YLuO3 (space group R32), -2% biaxial strain in the (11-20) plane
functional: SevenNet-0 (machine-learned potential)
atomic volume: 14.0 A^3/atom

WZrS$_2$Te$_2$ (space group P-6m2, #187), (0001) plane strained biaxially by +1.5%
functional: rVV10
atomic volume: 25.0 A^3/atom

TaWMoP$_3$ (space group Amm2, #38), +1.2% strain applied along the [100] axis
functional: PBE
atomic volume: 15.2 A^3/atom

Mn$_5$Fe$_5$B$_4$Si$_2$ (space group Cm, #8), (001) plane strained biaxially by -3%
functional: PET-OMat-S (machine-learned potential)
atomic volume: 9.5 A^3/atom

LiPb$_2$O$_6$I (space group Fm-3m, #225), (111) plane strained biaxially by +1.5%
functional: PBE
atomic volume: 13.4 A^3/atom

CrOsO$_6$ (space group P4/mbm, #127)
functional: PBEsol
atomic volume: 11.9 A^3/atom

antifluorite Cu$_2$S
functional: PET-OMat-S (machine-learned potential)
atomic volume: 14.4 A^3/atom
measured: Cu2S (P43212): volume 15.02 Å³/atom (diffraction)

CaFe$_3$Cr$_4$O$_{12}$ (space group Im-3, #204)
functional: PBE+U
atomic volume: 10.4 A^3/atom